First-principles data

| Formula | Space group | Case | expt. | Method | Remark | Result |
|---|---|---|---|---|---|---|
| cubic tricobalt tetraselenide | - | - | - | MACE-MPA-0 (machine-learned potential) | - | arithmetic mean of the Voigt and Reuss shear moduli 37.28 GPa; Young's modulus E in the Hill approximation 99.43 GPa; elastic constant C11 152.6 GPa; elastic constant C12 73.14 GPa; elastic constant C44 35.73 GPa; polycrystalline Poisson's ratio ν (Hill average) 0.334 |
| SnHf2SiO8 | Pmmn, No. 59 | - | - | SevenNet-l3i5 (machine-learned potential) | - | arithmetic mean of the Voigt and Reuss shear moduli 107.2 GPa; Young's modulus E in the Hill approximation 275.0 GPa; highest zone-center phonon frequency of the computed cell 794.5 cm⁻¹; energy difference ΔE with respect to the Immm ordered configuration 13.35 meV/atom; polycrystalline Poisson's ratio ν (Hill average) 0.283; polycrystalline longitudinal sound velocity 6.800 km/s |
| 3C-gallium phosphide | - | - | shear modulus 56.5 GPa, Young's modulus 139 GPa (polycrystal, 298 K), C11 141.2 GPa (single crystal, 300 K), C12 62.03 GPa, C44 70.28 GPa (single crystal, 300 K) | LDA | - | arithmetic mean of the Voigt and Reuss shear moduli 56.39 GPa; Young's modulus E in the Hill approximation 139.9 GPa; elastic constant C11 142.8 GPa; elastic constant C12 63.46 GPa; elastic constant C44 71.38 GPa |
| GeTi2O6 | C2, No. 5 | - | - | MACE-MPA-0 (machine-learned potential) | - | arithmetic mean of the Voigt and Reuss shear moduli 17.02 GPa; Young's modulus E in the Hill approximation 39.46 GPa; polycrystalline Poisson's ratio ν (Hill average) 0.160; polycrystalline longitudinal sound velocity 3.957 km/s; shear sound speed (polycrystalline) 2.518 km/s; θD^el 313.5 K |
| α-germanium monosulfide | - | - | - | rVV10 | - | arithmetic mean of the Voigt and Reuss shear moduli 19.13 GPa; Young's modulus E in the Hill approximation 47.53 GPa; polycrystalline Poisson's ratio ν (Hill average) 0.242 |
| PbSnSe2 | Pmmm | on the lattice of PbSnS2 | - | PBEsol | - | arithmetic mean of the Voigt and Reuss shear moduli 36.44 GPa; Young's modulus E in the Hill approximation 95.16 GPa; polycrystalline Poisson's ratio ν (Hill average) 0.306; polycrystalline longitudinal sound velocity 4.017 km/s; shear sound speed (polycrystalline) 2.125 km/s; θD^el 242.2 K |
| Mo2F5 | C2/c, No. 15 | - | - | PET-OMat-S (machine-learned potential) | not the ground state | arithmetic mean of the Voigt and Reuss shear moduli 15.52 GPa; Young's modulus E in the Hill approximation 38.49 GPa; highest zone-center phonon frequency of the computed cell 565.5 cm⁻¹; polycrystalline Poisson's ratio ν (Hill average) 0.240; polycrystalline longitudinal sound velocity 3.359 km/s; shear sound speed (polycrystalline) 1.965 km/s |
| tetragonal zirconia | - | - | Young's modulus 200 GPa (tetragonal (Y-TZP), ceramic, yttria-stabilised); ZrO2 (monoclinic, P21/c): shear modulus 97 GPa (polycrystal, extrapolated to zero porosity) | rigid-ion Morse (force field) | doubtful: this method may have relaxed the cell to another structure than the given one | arithmetic mean of the Voigt and Reuss shear moduli 162.0 GPa; Young's modulus E in the Hill approximation 412.6 GPa; elastic constant C11 507.3 GPa; elastic constant C12 284.9 GPa; elastic constant C13 118.6 GPa; elastic constant C33 673.5 GPa |
| HfWSi2 | P4/mmm, No. 123 | - | - | PET-OMAD-S (machine-learned potential) | - | arithmetic mean of the Voigt and Reuss shear moduli 29.31 GPa; Young's modulus E in the Hill approximation 83.21 GPa; polycrystalline Poisson's ratio ν (Hill average) 0.419; polycrystalline longitudinal sound velocity 4.354 km/s; shear sound speed (polycrystalline) 1.623 km/s; θD^el 219.4 K |
| Ir3CoAl6 | P3m1 | - | - | PET-OMat-S (machine-learned potential) | - | arithmetic mean of the Voigt and Reuss shear moduli 69.11 GPa; Young's modulus E in the Hill approximation 180.9 GPa; elastic constant C11 245.8 GPa; elastic constant C12 111.9 GPa; elastic constant C13 106.3 GPa; elastic constant C33 282.9 GPa |
| SrNbAsO6 | P312, No. 149 | - | - | MACE-MPA-0 (machine-learned potential) | - | arithmetic mean of the Voigt and Reuss shear moduli 40.10 GPa; Young's modulus E in the Hill approximation 105.2 GPa; elastic constant C11 202.3 GPa; elastic constant C12 103.3 GPa; elastic constant C13 44.89 GPa; elastic constant C33 111.4 GPa |
| TaNbMo2Al12 | Pmmm | - | - | MACE-MPA-0 (machine-learned potential) | - | arithmetic mean of the Voigt and Reuss shear moduli 100.6 GPa; Young's modulus E in the Hill approximation 249.2 GPa; polycrystalline Poisson's ratio ν (Hill average) 0.238; polycrystalline longitudinal sound velocity 7.317 km/s; shear sound speed (polycrystalline) 4.289 km/s; θD^el 574.3 K |
| TaNbCN | P4/mmm | - | - | PET-OMAD-S (machine-learned potential) | - | arithmetic mean of the Voigt and Reuss shear moduli 154.5 GPa; Young's modulus E in the Hill approximation 397.7 GPa; elastic constant C11 509.6 GPa; elastic constant C12 292.0 GPa; elastic constant C13 136.7 GPa; elastic constant C33 647.0 GPa |
| InAlPAs | P3m1 | - | - | PET-MAD-S 1.6+D3(BJ) (machine-learned potential) | - | arithmetic mean of the Voigt and Reuss shear moduli 33.14 GPa; Young's modulus E in the Hill approximation 85.60 GPa; elastic constant C11 114.6 GPa; elastic constant C12 51.09 GPa; elastic constant C13 35.09 GPa; elastic constant C33 144.1 GPa |
| B2Te5 | I4/m, No. 87 | - | - | PET-OMat-S (machine-learned potential) | - | arithmetic mean of the Voigt and Reuss shear moduli 16.89 GPa; Young's modulus E in the Hill approximation 41.88 GPa; elastic constant C11 55.29 GPa; elastic constant C12 -0.14 GPa; elastic constant C13 12.30 GPa; elastic constant C33 96.57 GPa |
| BaAl2HfO6 | P4/mmm, No. 123 | - | - | MACE-MPA-0 (machine-learned potential) | - | arithmetic mean of the Voigt and Reuss shear moduli 89.82 GPa; Young's modulus E in the Hill approximation 231.0 GPa; elastic constant C11 274.1 GPa; elastic constant C12 174.2 GPa; elastic constant C13 106.6 GPa; elastic constant C33 298.3 GPa |
| ScGaO3 | Pm-3m, No. 221 | - | - | PBEsol | - | arithmetic mean of the Voigt and Reuss shear moduli 95.24 GPa; Young's modulus E in the Hill approximation 246.7 GPa; elastic constant C11 369.6 GPa; elastic constant C12 116.0 GPa; elastic constant C44 78.55 GPa |
| CdZnSSe | P3m1, No. 156 | - | - | Stillinger-Weber (force field) | - | arithmetic mean of the Voigt and Reuss shear moduli 37.61 GPa; Young's modulus E in the Hill approximation 95.20 GPa; elastic constant C11 118.8 GPa; elastic constant C12 41.91 GPa; elastic constant C13 39.78 GPa; elastic constant C33 128.6 GPa |
| HfV3O8 | Pm, No. 6 | - | - | PET-OMat-S (machine-learned potential) | - | arithmetic mean of the Voigt and Reuss shear moduli 22.66 GPa; Young's modulus E in the Hill approximation 59.35 GPa; polycrystalline Poisson's ratio ν (Hill average) 0.309; polycrystalline longitudinal sound velocity 4.765 km/s; shear sound speed (polycrystalline) 2.503 km/s; θD^el 320.5 K |
| cuprite-type Ag2O | Pn-3m | - | - | MACE-MPA-0 (machine-learned potential) | - | arithmetic mean of the Voigt and Reuss shear moduli 3.51 GPa; Young's modulus E in the Hill approximation 10.34 GPa; elastic constant C11 65.06 GPa; elastic constant C12 58.59 GPa; elastic constant C44 3.71 GPa; polycrystalline Poisson's ratio ν (Hill average) 0.472 |
| TaNbN2 | P3m1 | - | - | MACE-MPA-0 (machine-learned potential) | - | arithmetic mean of the Voigt and Reuss shear moduli 42.80 GPa; Young's modulus E in the Hill approximation 120.8 GPa; elastic constant C11 280.7 GPa; elastic constant C12 198.7 GPa; elastic constant C13 195.7 GPa; elastic constant C33 301.9 GPa |
| CdCuS2 | R3m, No. 160 | - | - | MACE-MPA-0 (machine-learned potential) | - | arithmetic mean of the Voigt and Reuss shear moduli 17.24 GPa; Young's modulus E in the Hill approximation 47.15 GPa; elastic constant C11 84.22 GPa; elastic constant C12 46.59 GPa; elastic constant C13 42.75 GPa; elastic constant C33 103.8 GPa |
| Cd3Cu5 | Pmm2, No. 25 | - | - | PET-MAD-S 1.6 (machine-learned potential) | - | arithmetic mean of the Voigt and Reuss shear moduli 26.98 GPa; Young's modulus E in the Hill approximation 74.05 GPa |
| GeHf2O6 | C2, No. 5 | - | - | PBE | - | arithmetic mean of the Voigt and Reuss shear moduli 12.24 GPa; Young's modulus E in the Hill approximation 24.95 GPa; polycrystalline Poisson's ratio ν (Hill average) 0.020; polycrystalline longitudinal sound velocity 2.339 km/s; shear sound speed (polycrystalline) 1.637 km/s |